| compound | symmetry | case | lab value | theory | remark | result |
|---|---|---|---|---|---|---|
| ordered In0.5Ga0.25Al0.25Sb | R3m | - | - | PET-MAD-S 1.6 (machine-learned potential) | - | enthalpy of formation -0.22 eV per atom |
| Sr2RuNbO6 | I4/m | -1% axial strain in the [110] direction | - | GGA-PBEsol | - | magnetic moment per atom 0.10 Bohr magnetons per atom |
| 2H-AgGaO2 | P63/mmc | - | AgGaO2 (α, delafossite, R-3m): band gap = 2.38 eV | WC | - | theoretical energy band gap 0.51 eV |
| Cu2O | Pn-3m | +2% axial strain in the [111] direction | - | rigid-ion Morse (force field) | - | strain energy 0.856 meV/atom; uniaxial stress (tension positive) 1.041 GPa |
| GeTe | - | 2D sheet, biaxially strained in plane by -3% | - | HSE06@PBE | - | EA 3.34 eV |
| CaMgSi | Pnma | +0.8% axial strain in the [001] direction | CaMgSi (Pnma): a = 7.441, b = 4.41, c = 8.292 Å (100 K, diffraction, on the paper's own axes) | GGA-PBE | - | a-axis length 7.455 Å; length of lattice vector b 4.432 Å; length of lattice vector c 8.362 Å; volumetric mass density 2.223 g cm⁻³; average nearest-neighbour interatomic distance 2.867 Å; minimum first-shell distance around Si 2.749 Å |
| Ti3MoN2 | Imm2 | - | - | revTPSS | - | average DOS within approximately ±0.2 eV of the Fermi level 0.709 states/eV per atom |
| ordered In0.5Al1.5O3 | R3 | - | - | GW (G0W0@PBEsol) | - | theoretical lowest direct band-gap energy E_dir 5.636 eV |
| YAlGa4N6 | Cm | - | - | GGA-PBE | - | harmonic average of the effective mass of holes over crystal directions 1.521 m₀ |
| Nb2TaN3 | P-6m2 | at 4 GPa | - | LAK | - | theoretical energy band gap 0.00 eV |
| NbTa2Al6 | C222 | - | - | rSCAN | - | average DOS within approximately ±0.2 eV of the Fermi level 0.644 states/eV per atom |
| CaTaNb2O6 | Amm2 | - | - | SevenNet-l3i5 (machine-learned potential) | - | softest optical mode frequency at q = 0 (negative if unstable) 43.73 1/cm |
| ordered Si0.5Ge0.3Sn0.2 | R3m | +2.4% axial strain in the [0001] direction | - | PET-MAD-S 1.6 (machine-learned potential) | - | volume 24.1 Å3/atom |
| cubic SrNbO3 | - | - | - | CHGNet 0.3.0 (machine-learned potential) | - | compression modulus 161 GPa |
| smithsonite (ZnCO3) | - | (10-10)-plane biaxial strain: -1% | - | PET-OMat-S (machine-learned potential) | - | strain energy 1.309 meV/atom; mean in-plane stress σ_∥ (positive = tensile) -2.134 GPa |
| ordered In0.5Ga0.5S | R3m | - | - | PBE+D3 | - | volume 24.2 Å3/atom |
| Cd3SeTe2 | Imm2 | - | - | GGA-PBEsol | - | harmonic average of the effective mass of holes over crystal directions 0.129 m₀ |
| NaTaO3 | Pnma | P = 8 GPa | - | GGA-PBE | doubtful: it includes the strain energy of another functional's geometry | relative enthalpy ΔH vs. the Pm-3m polymorph -35.99 meV/atom |
| Y2NAs | P3m1 | - | - | PET-OMat-S (machine-learned potential) | - | volume 24.8 Å3/atom |
| HfWS8 | P422 | - | - | MACE-MPA-0 (machine-learned potential) | - | enthalpy of formation -0.52 eV per atom |
| Mn6GaBi | P-6m2 | -0.8% uniaxial strain along [0001] | - | PET-OMat-S (machine-learned potential) | - | volume 13.7 Å3/atom |
| CsMn4O8 | I4/m | - | - | r²SCAN | - | magnetic moment per atom 1.00 Bohr magnetons per atom |
| Cd3S2Se | P-3m1 | (10-10)-plane biaxial strain: +1.5% | - | PBEsol+SOC | - | N(E_F) 0.099 states/eV per atom |
| PbSnSb2 | R3m | - | - | PBE+D3(BJ) | - | enthalpy of formation 0.18 eV per atom |